crystal, symmetry, case, observed, theory, remark, result
Al2RuCa (010) surface, Cmcm, -, -, r2SCAN, -, E_surf 0.82 J m⁻²
SnBe4BaO7, P6_3mc, -, -, r2SCAN+rVV10, -, bulk modulus K 197 GPa
PbSb2O6-type SrSb2O6, P-31m, -, -, r2SCAN, -, bulk modulus K 102 GPa
Nb7ScNa26O32, P1, -, -, r2SCAN, -, density 3.73 g/cc; formation energy with respect to competing phases 35 meV atom⁻¹; E_coh per atom 4.89 eV per atom
Al3OsLu2, P6_3/mmc, -, -, r2SCAN, -, E_form -0.66 eV per atom
Pd6DyNaO8, Pm-3, -, -, HSE06, 4f levels left out, calculated VBM–CBM gap 0.47 eV
AcNaS2, R-3m, -, -, HSE06, -, calculated VBM–CBM gap 3.60 eV
CuNiSb2 (01-11) surface, P-3m1, no spin, -, r2SCAN, -, E_surf 0.80 J m⁻²
Pt3V, Pm-3m, -, -, r2SCAN, -, density 17.83 g/cc; formation energy with respect to competing phases -22 meV atom⁻¹; E_coh per atom 5.95 eV per atom; N(EF) 0.95 per eV per atom
BeCaO2, P3_121, -, -, r2SCAN, -, density 3.21 g/cc; formation energy with respect to competing phases 33 meV atom⁻¹; E_coh per atom 5.96 eV per atom
Fe8MoLi4, I4/m, -, -, r2SCAN, -, bulk modulus K 70 GPa
Ba4Ag2As2SeS, P-3m1, (10-14) surface, -, r2SCAN+rVV10, -, E_surf 0.74 J m⁻²
caesium tellurite, P-3, no spin, -, r2SCAN, -, calculated VBM–CBM gap 3.92 eV
SnZn2GeN4, Pmn2_1, -, -, r2SCAN+rVV10, -, density 6.41 g/cc; formation energy with respect to competing phases 10 meV atom⁻¹; E_coh per atom 4.02 eV per atom
Nb2Ti3N6 (0001) surface, P-3m1, -, -, "PET-MAD, on structures that it relaxed and DFT didn't", "on (0001), with the saddle 0.72 eV below the gas", "Ea(H2O(g) dissociative adsorption, MLIP//MLIP) 0.00 eV"
Ir2Ru, P-3m1, -, -, r2SCAN, -, bulk modulus K 365 GPa
Be2CdMg2Te5, P2_1, P-for-Te substitution, -, "the study of a defect (r2SCAN+rVV10, against HSE06's band edges, with one trapped carrier's self-interaction removed)", -, "defect formation energy for a midgap Fermi level, minimized over the allowed atomic chemical potentials 0.36 eV"
HfCuKS3, Cmcm, -, "band gap = 1.7 eV (powder, diffuse reflectance)", DD-RSH-CAM with spin-orbit coupling, -, calculated VBM–CBM gap 2.08 eV
GaBe2CuTe4, I-4, H in an interstitial position, -, "the study of a defect (r2SCAN, against HSE06's band edges)", -, "defect formation energy for a midgap Fermi level, minimized over the allowed atomic chemical potentials 2.10 eV"
VGa20Y11O48, C2, -, -, r2SCANh, the magnetic order is undecided, maximum local magnetic moment 1.66 μB; magnetic polarization J 0.03 T
MgLi5NaTe4, C2/c, -, -, "r2SCAN, over all directions", -, CBM effective mass 0.43 m_0
CdS2 (101) surface, Pnnm, -, -, r2SCAN+rVV10, -, VBM depth below vacuum 5.26 eV
Al33Co14Ti12, R-3m, -, -, r2SCAN, -, average volume per atom 13.7 Å³/atom
AlCa3LiAs2Se2 (001) surface, P2/m, -, -, r2SCAN+rVV10, -, E_surf 0.84 J m⁻²